First-principles data

Formula; Symmetry; Case; Method; Remark; Result; lab value
tetragonal AgHg2InSe4 (silver mercury indium selenide); I-42m; -3% (001) biaxial strain; SCAN+rVV10; -; volume 28 Å³ per atom; -
rhombohedral Cd3Zn4Se7 (cadmium zinc selenide); R3m; -1% (0001) biaxial strain; DFT-HSE06; -; theoretical bandgap energy 1.7 eV; -
anatase TiO2; I4_1/amd; +1.6% strain applied along the [001] axis; DFT-r2SCAN; -; "cell length a 3.760 angstrom; c-axis lattice parameter 9.738 angstrom; theoretical density 3.853 g/cm^3; mean distance to the closest neighbouring atom 1.930 angstrom; minimum distance from O to its nearest neighbors 1.930 angstrom; largest O–ligand distance in the first coordination shell 2.000 angstrom"; unstrained TiO2 (anatase, I41/amd): a = 3.784, c = 9.514 Å, density 3.893 g/cm³ (298 K, X-ray diffraction)
MgZnAl4O8; R3m; -; PET-MAD-S 1.6 (machine-learned potential); without LO-TO splitting; highest Γ-point phonon frequency 779 cm⁻¹; -
BaAl4; I4/mmm; -; PET-OMAD-S (machine-learned potential); -; volume 23 Å³ per atom; -
tetragonal Hf2Ge (hafnium germanide); I4/mcm; -; DFT-r2SCAN; -; theoretical bandgap energy 0.0 eV; band gap 0 eV (metallic, no gap)
trigonal GaSnSb (gallium tin antimonide); P-3m1; -; DFT-HSE06; -; volume 31 Å³ per atom; -
Ba2Cu2Cd2S5; C2/m; +1% uniaxial strain along [001]; DFT-PBEsol; doubtful; low-frequency dielectric constant 17; -
orthorhombic SrO2 (strontium oxide); Cmcm; +1.5% strain applied along the [001] axis; r2SCAN+D3(BJ); without LO-TO splitting; highest Γ-point phonon frequency 892 cm⁻¹; unstrained SrO2 (I4/mmm): highest zone-centre phonon 865 cm⁻¹ (powder, Raman)
trigonal CaLa2Te3 (calcium lanthanum telluride); P-3m1; shear strain of +1.8% between the [0001] and [1-100] directions; DFT-PBEsol; -; frequency of the lowest Γ-point optical mode (negative values denote imaginary frequencies) 71.63 cm⁻¹; -
TiSi2C3; P3m1; at 5 GPa; DFT-r2SCAN; -; volumetric strain -2.340 %; -
tetragonal KAgC2 (potassium silver carbide); P4/mmm; -; DFT-HSE06; -; volume 25 Å³ per atom; -